PET-OMAD-S (machine-learned potential) run on sodium oxide (Pnma) finished: atomic volume = 13.3 Å3/atom; vs observed: Na2O (Fm-3m): volume 14.25 Å³/atom (diffraction)
PET-OMat-S (machine-learned potential) run on In2Ga3AlAs6 (C2), C2 order with 36% unlike pairs finished: atomic volume = 25.6 Å3/atom
SevenNet-0 (machine-learned potential) run on PbGa₂BaO₆ (R3̄) finished: atomic volume = 16.1 Å3/atom
rev-vdW-DF2 run on Sn₂ZrS₃Se₃ (R3) finished: atomic volume = 24.9 Å3/atom
HSE run on K2NaGeOF5 (I4mm), +2.25% biaxial strain in the (110) plane finished: atomic volume = 14.8 Å3/atom
r2SCAN+rVV10 run on molybdenum diphosphide (Cmc2₁) finished: atomic volume = 14.7 Å3/atom
r²SCAN run on CoSrNaH₆ (F4̄3m) finished: atomic volume = 10.5 Å3/atom
HSE06+D3 run on germanium tetrabromide (I4̄2m), at 4.5 GPa finished: atomic volume = 27.3 Å3/atom; vs observed: GeBr4 (P21/c) at ambient pressure: volume 34.68 Å³/atom (93 K, diffraction)
GGA-PBEsol run on PbTl₂F₂I₄ (I4/mmm) finished: atomic volume = 30.9 Å3/atom
r²SCAN run on silicon (C2/m) finished: atomic volume = 21.5 Å3/atom; vs observed: Si (Fd-3m): volume 20.02 Å³/atom (300 K, diffraction)
PET-OMat-S (machine-learned potential) run on WTaGe (P6̄2m) finished: atomic volume = 16.2 Å3/atom
rVV10 run on C3H6N6O5 (P21/c), at 3 GPa finished: atomic volume = 8.6 Å3/atom; vs observed: C3H6N6O5 (P21/c) at ambient pressure: volume 9.64 Å³/atom (173 K, diffraction)
r2SCAN+SOC run on Ru₂BaSiP (I4mm), -2% strain applied along the [001] axis finished: atomic volume = 19.9 Å3/atom
SCAN run on MoSe2 (P42/mnm) finished: atomic volume = 21.3 Å3/atom
GGA-PBEsol run on ZrHfS₃ (C2/m), +0.8% strain applied along the [100] axis finished: atomic volume = 19.4 Å3/atom
GGA-PBEsol run on V₂Pb₃SrO₈ (Amm2) finished: atomic volume = 13.2 Å3/atom
r2SCAN+rVV10 run on Ba6Bi3S2 (I4/mmm) finished: atomic volume = 43.7 Å3/atom
mBEEF run on LaBaNaBr₆ (P3) finished: atomic volume = 31.6 Å3/atom
GGA-PBEsol run on PdPt4 (C2/m), at 8 GPa finished: atomic volume = 14.5 Å3/atom
GGA-PBEsol run on Hg₄SSe₂Te (R3m) finished: atomic volume = 29.4 Å3/atom
r2SCAN+D3(BJ) run on C₂H₆Cl₅SeTa (Cmc2₁) finished: atomic volume = 17.2 Å3/atom
r2SCAN+D3(BJ) run on C20F18 (C2) finished: atomic volume = 11.2 Å3/atom
PET-MAD-S 1.6+D3(BJ) (machine-learned potential) run on brookite titanium dioxide (Pbca) finished: atomic volume = 10.6 Å3/atom; vs observed: volume 10.72 Å³/atom (diffraction)
GGA-PBEsol run on Ba2PdAu3Ga4 (P-4m2) finished: atomic volume = 21.7 Å3/atom
SevenNet-l3i5 (machine-learned potential) run on Al₂InLaO₆ (R32) finished: atomic volume = 10.8 Å3/atom
BEEF-vdW run on Ti3NbCo4 (R-3m) finished: atomic volume = 13.5 Å3/atom
GGA-PBEsol run on Co₂CrMgB₄ (Pmmm) finished: atomic volume = 8.8 Å3/atom
r2SCAN+D3(BJ) run on V₂PtS₆ (C2/m), at 1.5 GPa finished: atomic volume = 16.8 Å3/atom
GGA-PBEsol run on Ba2SrRuS6 (I4/m), at 1.5 GPa finished: atomic volume = 23.5 Å3/atom
HSE run on HfPbS₃ (Pnma) finished: atomic volume = 22.8 Å3/atom; vs observed: volume 23.40 Å³/atom (diffraction)
GGA-PBEsol run on AuVTi₂ (Ama2) finished: atomic volume = 15.2 Å3/atom
GGA-PBEsol run on Ag2HgSiS3Te (Cm), -2% biaxial strain in the (010) plane finished: atomic volume = 23.1 Å3/atom